DFT results

Task: estimate the GGA-PBEsol result for Si incorporated on the Al sublattice in intermetallic RhAl2 in Fm-3m (on 1 of 16 sublattice sites).
Answer: DOS within ~0.4 eV of EF 0.424 states/eV per atom

Q: What does MACE-MPA-0 (machine-learned potential) give for Fe2RhCo in Fm-3m?
A: The speed of sound (longitudinal, polycrystalline) is 6.086 km s⁻¹, the transverse sound velocity vt of the polycrystalline aggregate is 3.102 km s⁻¹ and the ΘD (elastic) is 443.1 K.

Q: What does PBE+D3(BJ) give for In2AlGaSb4 (indium aluminum gallium antimonide) in I-42m?
A: The volume is 32.1 A^3/atom.

Q: What does DFT-LDA give for a (010)-oriented surface of Pb2ZrTiO6 (lead zirconium titanium oxide) in Amm2 (film thickness 12.0 Å)?
A: The E_vac − E_CBM is 3.46 eV.

Q: What does GGA-PBE give for Na incorporated on the Mg sublattice (site 1 of 4) in Ge1 Mg4 O8 Si1 in Ima2 (on 1 of 8 sublattice sites)?
A: The substitution energy E_sub is 4.41 eV.

Q: What does GGA-PBEsol give for the (110) surface of NbRu2Al in P4/mmm (4.3 Å film)?
A: The workfunction is 4.37 eV.

Q: What does PW91 give for Cd1 Pb1 Se1 Sn2 Te3 in Pmmm (remark: doubtful: it includes the strain energy of another functional's geometry)?
A: The mixing enthalpy with respect to Pmmm Pb3CdSeTe3 and Pmmm Sn3CdSeTe3 is -2.374 meV atom⁻¹.

Q: What does PBE+D3(BJ) give for a sheet of AlScO3 in P3m1 (1 layer)?
A: The average nearest-neighbor distance is 1.849 Å, the thickness t measured between outermost atomic centres is 4.444 Å and the a-axis lattice constant is 3.123 Å.

Task: estimate the PBE0 result for Sc2InAl2N5 in R3m.
Answer: computed widest DOS gap near the Fermi level EF 2.689 eV and computed occupied-unoccupied gap 2.689 eV

Task: estimate the DFT-LDA result for a neutral B interstitial defect in MoAs2 (molybdenum arsenide) in I4/mmm (supercell of 27 atoms, under arsenic-rich conditions) (remark: doubtful: it includes the strain energy of another functional's geometry).
Answer: formation energy 3.71 eV

Task: estimate the HSE06@PBE result for a free-standing 2D crystal of Mo1 Se1 Te1 in P3m1 (1L).
Answer: computed lowest direct bandgap 1.898 eV

Task: estimate the GGA-PBEsol result for a neutral Zn vacancy in HgZnTe2 in R3m (under +2.4% of biaxial strain in the (0001) plane ({111} on the underlying cubic axes), 28-atom cell, from the pure elements).
Answer: formation energy 1.99 eV

Q: What does PET-OMat-S (machine-learned potential) give for Al1 As1 Ga3 P3 in Amm2?
A: The volume is 21.5 A^3/atom.

Task: estimate the PET-OMat-S (machine-learned potential) result for a (100)-oriented surface of YMnSi (yttrium manganese silicide) in P4/nmm (film thickness 7.7 Å).
Answer: surface energy γ 1.48 J m⁻²

Q: What does GGA-PBEsol give for Cd substituting for Sc (site 1 of 2) in LuSc3N4 in R-3m (1 in 12)?
A: The a-axis lattice constant is 3.219 Å, the cell length c is 31.46 Å, the mean distance between the dopant and its 6 nearest neighbours is 2.375 Å and the change in average atomic volume is 1.127 %.

Task: estimate the GGA-PBE result for a (010)-oriented surface of Ba2LaNbO6 (barium lanthanum niobium oxide) in C2/m (film thickness 12.3 Å).
Answer: E_vac − E_CBM 2.46 eV

Experiment gives bulk PbTe (rock salt, Fm-3m) a band gap of 0.19 eV (4 K, earlier experiment).
Q: What does HSE06 hybrid DFT give for the (001) surface of rock-salt PbTe in Fm-3m (9.7 Å film)?
A: The computed band gap is 1.20 eV.

Task: estimate the DFT-LDA result for a (001)-oriented surface of MoSi (molybdenum silicide) in P213 (film thickness 9.7 Å) (remark: doubtful: it includes the strain energy of another functional's geometry).
Answer: surface energy γ 2.63 J m⁻²

Task: estimate the DFT-LDA result for W incorporated on the Mo sublattice in WC-type MoN in P-6m2 (x_W = 12.5%).
Answer: DOS within ~0.4 eV of EF 0.558 states/eV per atom

Q: What does DFT-LDA give for the (110) surface of WGeSi in I4mm (4.6 Å film)?
A: The DOS within ~0.2 eV of EF is 0.897 states/eV per atom.

Q: What does MACE-MPA-0 (machine-learned potential) give for ordered CdTe0.25Se0.75 in P-43m?
A: The VRH shear modulus G is 13.22 GPa, the polycrystalline Young's modulus (Hill) is 35.51 GPa, the mixing enthalpy with respect to F-43m CdTe and F-43m CdSe is 14.61 meV atom⁻¹, the νH is 0.343, the speed of sound (longitudinal, polycrystalline) is 3.225 km s⁻¹ and the transverse sound velocity vt of the polycrystalline aggregate is 1.577 km s⁻¹.

Q: What does PBE+rVV10L give for Ga in Cmce (remark: doubtful)?
A: The mean Fermi velocity ⟨vF⟩ is 7.213 10⁵ m/s.

Task: estimate the PBE+D3(BJ) result for As incorporated on the Se sublattice (site 1 of 2) in Ga3 In1 S2 Se2 in P3m1 (on 1 of 8 sublattice sites).
Answer: substitution energy E_sub 1.52 eV

Task: estimate the GGA-PBEsol result for a (110) film of RuNiAl2 (about 10 Å thick, with Si for the outermost Al).
Answer: DOS within ~0.2 eV of EF 0.321 states/eV per atom